{"formula": "Ni3IrGe2Si2", "sg": "I4mm", "case": "-2% axial strain in the [110] direction", "xc": "CHGNet 0.3.0 (machine-learned potential)", "volume [Å³/atom]": 13.1}
{"formula": "iridium ruthenium silicide (IrRu3Si4)", "sg": "Pm", "xc": "MACE-MPA-0 (machine-learned potential)", "bulk modulus [GPa]": 214}
{"formula": "C54 TiSi2", "sg": "Fddd", "case": "+1% uniaxial strain along [010]", "xc": "PBEsol", "longest distance from Si to its first shell of neighbours [Å]": 2.782, "mean transverse strain [%]": -0.061}
{"formula": "indium gallium aluminum nitride (In2Ga3Al3N8)", "sg": "Pm", "case": "strained +1.12% in shear between [001] and [010]", "xc": "MACE-MPA-0 (machine-learned potential)", "energy relative to the unstrained cell [meV/atom]": 0.328, "shear stress [GPa]": 0.762}
{"formula": "Cd4Hg2SSe5", "sg": "P3m1", "case": "biaxially strained by -0.8% in the (11-20) plane", "xc": "HSE06+D3(BJ)", "calculated smallest direct gap [eV]": 0.715}
{"formula": "tantalum sulfide (TaS2)", "case": "free-standing 2D crystal", "xc": "vdW-DF-C09", "density of states within about 0.4 eV of the Fermi level [states/eV per atom]": 0.438, "highest zone-centre vibration of the computed cell [cm⁻¹]": 372.9}
{"formula": "hafnium zirconium oxide (HfZr3O8)", "sg": "Amm2", "xc": "PBEsol", "formation energy [eV/atom]": -3.57}
{"formula": "GeO2", "sg": "P6422", "experiment": "GeO2 (amorphous): formation enthalpy -128.3 kcal/mol (298 K, glass)", "xc": "PBE", "formation energy [eV/atom]": -1.43}
{"formula": "vanadium selenide (VSe)", "sg": "Fm-3m", "case": "initially in the B1 phase", "xc": "PW91", "remark": "not the ground state; doubtful: it includes the strain energy of another functional's geometry", "formation energy [eV/atom]": -0.29}
{"formula": "CoPd intermetallic", "sg": "P3m1", "case": "biaxially strained by +1% in the (11-20) plane", "xc": "SevenNet-0 (machine-learned potential)", "energy relative to the unstrained cell [meV/atom]": 2.027, "mean in-plane stress, positive in tension [GPa]": 2.401}
{"formula": "TiRh3 intermetallic", "sg": "Pm-3m", "xc": "PBE", "density of states within about 0.2 eV of the Fermi level [states/eV per atom]": 0.924, "mean Fermi velocity [10⁵ m/s]": 4.020}
{"formula": "CdSiBi2", "sg": "P-4m2", "xc": "PBEsol", "volume [Å³/atom]": 27.0}
{"formula": "cobalt palladium fluoride (CoPdF4)", "sg": "Cmmm", "xc": "SevenNet-l3i5 (machine-learned potential)", "shear modulus (Hill average) [GPa]": 12.78, "Young's modulus (Hill average) [GPa]": 36.94}
{"formula": "Mo4GaSe8", "sg": "F-43m", "xc": "LDA", "remark": "doubtful", "density of states within about 0.4 eV of the Fermi level [states/eV per atom]": 0.389}
{"formula": "Na2Mn3P2Cl2", "sg": "C2/c", "xc": "PBEsol", "formation energy [eV/atom]": -0.40}
{"formula": "Al3P2As", "sg": "P3m1", "case": "in the Ga3P2As lattice", "xc": "r2SCAN", "lowest optical phonon at the zone centre (negative if imaginary) [cm⁻¹]": 82.77, "mean electronic relative permittivity": 7.582}
{"formula": "Sn3SiGe4", "sg": "R3", "case": "+2% biaxial strain in the (0001) plane", "xc": "r2SCAN", "lattice constant a [Å]": 10.49, "lattice constant c [Å]": 6.356, "density [g/cm³]": 5.545, "mean distance to the nearest neighbour [Å]": 2.553, "shortest distance from Si to its first shell of neighbours [Å]": 2.383, "longest distance from Si to its first shell of neighbours [Å]": 2.601}
{"formula": "TaW7", "sg": "C2/m", "case": "-1.5% biaxial strain in the (001) plane", "xc": "PBE", "volume [Å³/atom]": 16.0}
{"formula": "Ru3Co2Ni intermetallic", "sg": "P4/mmm", "xc": "PBE", "volume [Å³/atom]": 12.5}
{"formula": "MgTiHg6 intermetallic", "sg": "P-6m2", "xc": "PET-OMat-S (machine-learned potential)", "elastic constant C44 [GPa]": 13.28, "Poisson's ratio (Hill average)": 0.379, "longitudinal speed of sound in a polycrystal [km/s]": 2.406, "transverse speed of sound in a polycrystal [km/s]": 1.061, "elastic Debye temperature [K]": 127.5}
{"formula": "ReSeO6", "sg": "P6/mmm", "case": "at 4.5 GPa", "xc": "LDA", "change in volume [%]": -3.340}
{"formula": "BeBrCl", "sg": "Pbam", "case": "-3% uniaxial strain along [001]", "xc": "r²SCAN+rVV10", "calculated smallest direct gap [eV]": 6.369}
{"formula": "barium zirconium titanium oxide (Ba2ZrTiO6)", "sg": "P4/mmm", "experiment": "Ba2ZrTiO6 (alloy, Pm-3m): band gap 3.3 eV (diffuse reflectance)", "xc": "PBEsol", "calculated band gap [eV]": 2.27}
{"formula": "zirconium selenide (ZrSe2)", "case": "free-standing 2D crystal", "xc": "PBE0@PBE", "electron affinity [eV]": 4.42}
{"formula": "Nd2Mn2SiS8", "sg": "Cmcm", "xc": "PBE", "volume [Å³/atom]": 20.9}
{"formula": "Al2NP", "sg": "R-3m", "case": "-0.75% axial strain in the [1-100] direction", "xc": "PET-OMat-S (machine-learned potential)", "volume [Å³/atom]": 12.0}
{"formula": "TiFe", "sg": "Pm-3m", "case": "+3.6% biaxial strain in the (001) plane", "xc": "AM05", "lowest optical phonon at the zone centre (negative if imaginary) [cm⁻¹]": 221.8}
{"formula": "TiRuO4", "sg": "P-421m", "case": "+1% biaxial strain in the (100) plane, other dimensions held", "xc": "r2SCAN", "mean distance to the nearest neighbour [Å]": 1.941, "shortest distance from Ru to its first shell of neighbours [Å]": 1.946, "longest distance from Ru to its first shell of neighbours [Å]": 2.035}
{"formula": "LaCeCu2Sn2 intermetallic", "sg": "P-6m2", "xc": "PBEsol", "formation energy [eV/atom]": -0.52}
{"formula": "Cd4SeTe3", "sg": "R3m", "xc": "Stillinger-Weber (force field)", "volume [Å³/atom]": 32.3}
{"formula": "A-type La2O3", "experiment": "La2O3 (C-form, Ia-3): optical gap 5.6 eV (film, onset of strong absorption, UV absorption edge)", "xc": "LDA", "calculated smallest direct gap [eV]": 3.837}
{"formula": "HfSnS2Se2", "sg": "P3m1", "xc": "PBE0", "calculated smallest direct gap [eV]": 2.708}